Simulation summary

| crystal | symmetry | case | theory | remark | result | experimental value |
|---|---|---|---|---|---|---|
| Cs2Y2S3Te | P3m1 | -4.5% biaxial strain in the (0001) plane | r²SCAN | - | ε_s 11.7 | - |
| scheelite-type SrMoO4 | I41/a | -0.75% biaxial strain in the (001) plane | PET-MAD-S 1.6 (machine-learned potential) | - | atomic volume 14.5 Å3/atom | unstrained SrMoO4 (I41/a): volume = 14.71 Å³/atom (diffraction) |
| Zr2Pt2GeSn | R3m | - | SevenNet-0 (machine-learned potential) | - | K_0 123 GPa | - |
| TlGeP | P3m1 | - | r²SCAN | without LO-TO splitting | ω_max(Γ) 351 cm^-1 | - |
| YCoAl5 | P4/mmm | +1% uniaxial strain along [100] | r²SCAN+rVV10 | - | theoretical band-gap energy 0.00 eV | - |
| SnPtS2Se2 | C2/m | - | optB88-vdW | doubtful | m_e* 0.47 m_e | - |
| Tl3BiTe4 | I4/mmm | - | PET-OMat-S (machine-learned potential) | - | shear modulus (VRH average) 10.39 GPa; Hill-averaged Young's modulus 27.83 GPa; elastic stiffness coefficient c11 62.07 GPa; elastic stiffness coefficient c12 27.29 GPa; elastic stiffness coefficient c13 10.96 GPa; elastic stiffness coefficient c33 45.42 GPa | - |
| KLiTa2O6 | Fm-3m | - | r²SCAN | - | atomic volume 12.4 Å3/atom | - |
| FrAgCu2Se2 | C2/m | - | r²SCAN+D3(BJ) | - | ε_s 6.5 | - |
| Pt6AuSb | Fm-3m | - | SCAN | - | heat of formation -0.06 eV atom⁻¹ | - |
| 3R-NbSe2 | - | -1% uniaxial strain along [11-20] | r²SCAN | - | density of states N(E) averaged over approximately E_F ± 0.2 eV 0.904 states/eV per atom; average Fermi velocity 2.381 10⁵ m/s | - |
| SrMgZnN2 | I4mm | - | SevenNet-l3i5 (machine-learned potential) | - | lowest optical-branch frequency at the BZ center (negative for an imaginary mode) -166.0 cm^-1 | - |
| GaAlB3N5 | R3m | - | HSE06 | - | theoretical band-gap energy 3.72 eV | - |
| Cu2HgGeS2Te2 | C2 | - | r²SCAN | without LO-TO splitting | ω_max(Γ) 333 cm^-1 | - |
| K4CdAsP | R3m | - | r²SCAN+rVV10 | - | heat of formation -0.49 eV atom⁻¹ | - |
| Sc6PdAuIn4 | I4/mmm | - | SG4 | - | density of states N(E) averaged over approximately E_F ± 0.4 eV 0.792 states/eV per atom | - |